Calculated properties

| compound | space group | case | method | remark | result | observed |
|---|---|---|---|---|---|---|
| ordered Sr2Cd0.5Hg0.5As2 | Cm | - | DFT-r2SCAN | - | calculated energy band gap 0.60 eV | - |
| VMnAl2 | F-43m | - | HISS | - | calculated smallest direct gap 0.653 eV | - |
| Ti2Pt2NiCuAl2 | P-4m2 | - | DFT-HSE06 | - | density of states within about 0.2 eV of the Fermi energy 0.393 states/eV per atom | - |
| high-pressure orthorhombic iron tetraphosphide | - | - | SevenNet-0 (machine-learned potential) | without LO-TO splitting | highest-frequency Γ mode without LO–TO splitting 389 cm⁻¹ | - |
| HfZr3CN3 | P3m1 | - | DFT-PBEsol | - | density of states within about 0.2 eV of the Fermi energy 0.265 states/eV per atom; Hill shear modulus 159.4 GPa; Young's modulus E in the Hill approximation 395.8 GPa; C11 493.3 GPa; C12 152.2 GPa; C13 113.7 GPa | - |
| KBa2O6At | R-3 | - | DFT-HSE06 | without LO-TO splitting | highest-frequency Γ mode without LO–TO splitting 675 cm⁻¹ | - |
| WRu2 | P63/mmc | - | DFT-PBEsol | - | c-axis resistivity–mean free path product 6.844 10⁻¹⁶ Ω m² | - |
| HfNb3C4 | Pm-3m | - | SevenNet-0 (machine-learned potential) | - | volume 11.7 Å³/atom | - |
| HfSi3C4 | P-4m2 | at the lattice parameters of TiSi3C4 | DFT-PBEsol | doubtful | average ε_∞ 9.757; mean long-wavelength refractive index 3.124 | - |
| CdZnGeS4 | I-4 | - | DFT-HSE06 | - | calculated energy band gap 3.10 eV | - |
| NiCrF6 | R-3 | at the lattice parameters of NiMoF6 | MGGAC | - | maximum atom-resolved spin moment 1.901 μB | - |
| CdGa | P-6m2 | - | WC | - | density of states within about 0.2 eV of the Fermi energy 0.421 states/eV per atom; unscreened plasma energy averaged over polarisation directions 10.20 eV; free-carrier plasma energy in the ab plane 10.62 eV; c-axis unscreened plasma energy 9.299 eV; orientationally averaged ρλ figure of merit 7.352 10⁻¹⁶ Ω m²; product of resistivity and electron mean free path in the ab plane 6.695 10⁻¹⁶ Ω m² | - |
| Hg3S2Se | P31m | - | PET-OMat-S (machine-learned potential) | without LO-TO splitting | highest-frequency Γ mode without LO–TO splitting 248 cm⁻¹ | - |
| RbGaBr6 | P1 | - | DFT-PBEsol | doubtful | effective mass of electrons 1.96 mₑ | - |
| BaCdB2O5 | C2 | at the lattice parameters of BaMgB2O5 | DFT-r2SCAN | - | lowest optical phonon frequency at Γ (imaginary shown as negative) 34.30 cm⁻¹; average ε_∞ 3.062; mean long-wavelength refractive index 1.750 | - |
| CaV2Ga4 | I4/mmm | - | DFT-HSE06 | - | density of states within about 0.2 eV of the Fermi energy 0.298 states/eV per atom; Hill shear modulus 77.86 GPa; Young's modulus E in the Hill approximation 189.4 GPa; C11 191.3 GPa; C12 87.27 GPa; C13 48.39 GPa | - |
| MoRu3 | P6_3/mmc | - | DFT-r2SCAN | - | volume 14.0 Å³/atom | - |
| Na2PbHgCl6 | R3 | -1.5% [1-100] uniaxial strain | DFT-PBEsol | - | ΔE vs. the undeformed cell 0.357 meV/atom; axial stress under uniaxial loading (tensile positive) -0.287 GPa | - |
| LaCuAl | Imm2 | - | DFT-r2SCAN | - | volumetric mass density 5.790 g/cc; mean nearest-neighbour distance 2.790 Å; length of lattice vector a 4.571 Å; unit-cell edge length b 7.619 Å; c lattice constant 7.558 Å; average Cu-site bond length (4 nearest neighbors) 2.753 Å | - |
| indium phosphate | C222_1 | - | N12 | doubtful: it relaxed to a cell whose proportions differ from the given one's by over 8% | effective mass of electrons 0.68 mₑ | - |
| TiTaMnIr | F-43m | - | MACE-MPA-0 (machine-learned potential) | - | lowest optical phonon frequency at Γ (imaginary shown as negative) 152.4 cm⁻¹ | - |
| pyrite-type germanium dioxide | - | - | BEEF-vdW | - | volume 9.1 Å³/atom | GeO2 (P42/mnm): volume 9.21 Å³/atom (diffraction) |
| Pt7Au | Fm-3m | - | PET-OMat-S (machine-learned potential) | - | lowest optical phonon frequency at Γ (imaginary shown as negative) 73.88 cm⁻¹ | - |
| B4NP2As | Pmm2 | - | DFT-PBEsol | - | formation energy from the elements -0.18 eV/atom | - |